DFT results

formula; space group; functional; cell volume per atom [A^3/atom]; lab value
ScN; P-6m2; SevenNet-l3i5 (machine-learned potential); 12; ScN (Fm-3m): volume 11.46 Å³/atom (diffraction)
Mo3Cr2Nb3; No. 71; r2SCAN+rVV10; 15; -